Task: estimate the PET-OMat-S (machine-learned potential) result for MgTl2Se4 [P-42m].
Answer: Hill shear modulus 12.44 GPa, Hill Young's modulus EH 31.79 GPa, C11 34.55 GPa, C12 20.84 GPa, C13 18.76 GPa and C33 29.89 GPa

Q: What does PET-OMAD-S (machine-learned potential) give for Pb7SSe5Te [R3m]?
A: The Hill shear modulus is 22.23 GPa, the Hill Young's modulus EH is 57.70 GPa, the C11 is 76.85 GPa, the C12 is 25.49 GPa, the C13 is 40.56 GPa and the C33 is 61.19 GPa.

Q: What does EAM (force field) give for CoAu5 [C2/m]?
A: The Hill shear modulus is 33.87 GPa, the Hill Young's modulus EH is 95.39 GPa, the Poisson's ratio (Voigt–Reuss–Hill average) is 0.408, the longitudinal sound velocity vl (polycrystalline) is 3.481 km s⁻¹, the transverse wave speed cT in a polycrystalline solid is 1.370 km s⁻¹ and the Debye temperature from elastic wave velocities is 183.4 K.

Task: estimate the SevenNet-0 (machine-learned potential) result for AuCu2GeTe4 [Ama2, #40].
Answer: Hill shear modulus 7.04 GPa, Hill Young's modulus EH 20.22 GPa, frequency of the highest optical mode at Γ in the computed cell 182.9 cm^-1, total-energy difference E − E(ordered I-42m) 8.891 meV per atom, Poisson's ratio (Voigt–Reuss–Hill average) 0.435 and longitudinal sound velocity vl (polycrystalline) 3.035 km s⁻¹

Task: estimate the MACE-MPA-0 (machine-learned potential) result for CoPt2Al5 [I4/mmm, #139].
Answer: Hill shear modulus 58.99 GPa, Hill Young's modulus EH 156.0 GPa, C11 230.6 GPa, C12 119.7 GPa, C13 117.3 GPa and C33 166.7 GPa

Q: What does MACE-MPA-0 (machine-learned potential) give for In3Ga3PAs5 [R3, #146]?
A: The Hill shear modulus is 26.22 GPa, the Hill Young's modulus EH is 67.83 GPa, the C11 is 89.06 GPa, the C12 is 42.61 GPa, the C13 is 28.13 GPa and the C33 is 117.3 GPa.

Task: estimate the PBEsol result for NiPt5Zn4 [P4/mmm].
Answer: Hill shear modulus 73.93 GPa, Hill Young's modulus EH 198.6 GPa, C11 338.4 GPa, C12 122.8 GPa, C13 185.0 GPa and C33 245.1 GPa

Task: estimate the PET-OMat-S (machine-learned potential) result for MgBe4SSe4 [R3m, #160].
Answer: Hill shear modulus 36.92 GPa, Hill Young's modulus EH 93.61 GPa, C11 125.2 GPa, C12 37.53 GPa, C13 31.43 GPa and C33 154.8 GPa

Task: estimate the LDA result for In2GaPBi2 [I-4m2] (on the lattice of In2GaPSb2).
Answer: Hill shear modulus 22.82 GPa, Hill Young's modulus EH 61.26 GPa, C11 98.42 GPa, C12 42.58 GPa, C13 54.03 GPa and C33 85.34 GPa

Task: estimate the PET-OMAD-S+D3(BJ) (machine-learned potential) result for SbI2 [C2/m, #12].
Answer: Hill shear modulus 9.14 GPa, Hill Young's modulus EH 24.04 GPa and Poisson's ratio (Voigt–Reuss–Hill average) 0.316

Q: What does MACE-MPA-0 (machine-learned potential) give for HgRu2P [Cmcm] (remark: doubtful: it relaxed to a cell whose proportions differ from the given one's by over 8%)?
A: The Hill shear modulus is 32.10 GPa, the Hill Young's modulus EH is 89.43 GPa, the Poisson's ratio (Voigt–Reuss–Hill average) is 0.393, the longitudinal sound velocity vl (polycrystalline) is 3.969 km s⁻¹, the transverse wave speed cT in a polycrystalline solid is 1.666 km s⁻¹ and the Debye temperature from elastic wave velocities is 224.7 K.

Q: What does MACE-MPA-0 (machine-learned potential) give for Ni3Pd [I4/mmm, #139]?
A: The Hill shear modulus is 85.51 GPa, the Hill Young's modulus EH is 223.6 GPa, the C11 is 263.8 GPa, the C12 is 159.4 GPa, the C13 is 157.3 GPa and the C33 is 264.0 GPa.

Task: estimate the EAM (force field) result for PtPd2Ni6 [C2/m, #12].
Answer: Hill shear modulus 55.47 GPa, Hill Young's modulus EH 150.4 GPa, Poisson's ratio (Voigt–Reuss–Hill average) 0.355, longitudinal sound velocity vl (polycrystalline) 4.626 km s⁻¹, transverse wave speed cT in a polycrystalline solid 2.191 km s⁻¹ and Debye temperature from elastic wave velocities 319.4 K

Task: estimate the vdW-DF3-opt1 result for HgAsSb [P3m1, #156].
Answer: Hill shear modulus 15.52 GPa, Hill Young's modulus EH 39.95 GPa, C11 70.48 GPa, C12 15.09 GPa, C13 22.35 GPa and C33 33.93 GPa

Task: estimate the MACE-MPA-0 (machine-learned potential) result for MnCu4S5 [I-4, #82].
Answer: Hill shear modulus 20.53 GPa, Hill Young's modulus EH 56.17 GPa, C11 92.11 GPa, C12 56.58 GPa, C13 63.83 GPa and C33 84.25 GPa

Task: estimate the GFN1-xTB (tight binding) result for rocksalt indium phosphide.
Answer: Hill shear modulus 50.94 GPa, Hill Young's modulus EH 130.6 GPa, C11 264.6 GPa, C12 17.67 GPa, C44 25.40 GPa and Poisson's ratio (Voigt–Reuss–Hill average) 0.282
Experiment gives InP (F-43m) a shear modulus of 34.3 GPa (isotropic average of measured elastic constants), a Young's modulus of 89 GPa and a Poisson's ratio of 0.36.

Task: estimate the PET-OMat-S (machine-learned potential) result for Ir2Ni2Ge3Si [Pm, #6].
Answer: Hill shear modulus 68.74 GPa, Hill Young's modulus EH 179.2 GPa, Poisson's ratio (Voigt–Reuss–Hill average) 0.304, longitudinal sound velocity vl (polycrystalline) 4.804 km s⁻¹, transverse wave speed cT in a polycrystalline solid 2.551 km s⁻¹ and Debye temperature from elastic wave velocities 346.5 K

Task: estimate the SevenNet-l3i5 (machine-learned potential) result for Co6Al5Si [Cmmm, #65].
Answer: Hill shear modulus 75.18 GPa, Hill Young's modulus EH 198.6 GPa, Poisson's ratio (Voigt–Reuss–Hill average) 0.321, longitudinal sound velocity vl (polycrystalline) 6.759 km s⁻¹, transverse wave speed cT in a polycrystalline solid 3.470 km s⁻¹ and Debye temperature from elastic wave velocities 513.4 K

Q: What does PET-OMat-S (machine-learned potential) give for Fe2VCSn [P4/mmm, #123] (remark: not the ground state)?
A: The Hill shear modulus is 69.16 GPa, the Hill Young's modulus EH is 174.8 GPa, the C11 is 259.1 GPa, the C12 is 61.73 GPa, the C13 is 53.74 GPa and the C33 is 252.2 GPa.

Task: estimate the PET-OMAD-S (machine-learned potential) result for Ag2SiS2Se [Imm2].
Answer: Hill shear modulus 15.74 GPa, Hill Young's modulus EH 43.47 GPa, Poisson's ratio (Voigt–Reuss–Hill average) 0.381, longitudinal sound velocity vl (polycrystalline) 4.086 km s⁻¹, transverse wave speed cT in a polycrystalline solid 1.790 km s⁻¹ and Debye temperature from elastic wave velocities 215.4 K

Task: estimate the PET-OMat-S (machine-learned potential) result for FeSnPb [Ima2, #46].
Answer: Hill shear modulus 37.60 GPa, Hill Young's modulus EH 92.36 GPa, Poisson's ratio (Voigt–Reuss–Hill average) 0.228, longitudinal sound velocity vl (polycrystalline) 3.252 km s⁻¹, transverse wave speed cT in a polycrystalline solid 1.929 km s⁻¹ and Debye temperature from elastic wave velocities 230.9 K

Q: What does rev-vdW-DF2 give for lead selenide (PbSe) [I4/mmm, #139]?
A: The Hill shear modulus is 28.30 GPa, the Hill Young's modulus EH is 71.46 GPa and the Poisson's ratio (Voigt–Reuss–Hill average) is 0.263.
When PbSe (Fm-3m) is measured, the shear modulus is 25.3 GPa (300 K, ultrasonic pulse-echo) and the Young's modulus is 64.8 GPa. When PbSe (rock salt, Fm-3m) is measured, the Poisson's ratio is 0.29 (ultrasonic sound velocity).

Task: estimate the rev-vdW-DF2 result for ScInSe3 [R3m, #160] (on the lattice of YInSe3).
Answer: Hill shear modulus 14.80 GPa, Hill Young's modulus EH 35.58 GPa, C11 62.34 GPa, C12 16.90 GPa and C13 6.02 GPa

Task: estimate the MACE-MPA-0 (machine-learned potential) result for Ru2PtPdNi4 [Pmm2, #25].
Answer: Hill shear modulus 92.74 GPa, Hill Young's modulus EH 245.0 GPa, Poisson's ratio (Voigt–Reuss–Hill average) 0.321, longitudinal sound velocity vl (polycrystalline) 5.454 km s⁻¹, transverse wave speed cT in a polycrystalline solid 2.802 km s⁻¹ and Debye temperature from elastic wave velocities 397.6 K